crawfordite (Na3Sr(CO3)(PO4)): theory against experiment

Volume
- calculated, r²SCAN: 12.68 Å³/atom
- lab: 12.51 Å³/atom (diffraction)

Density
- calculated, r²SCAN: 3.14 g/cm³
- lab: 3.05 g/cm³ (crawfordite, natural sample, about 0.81 Sr per formula)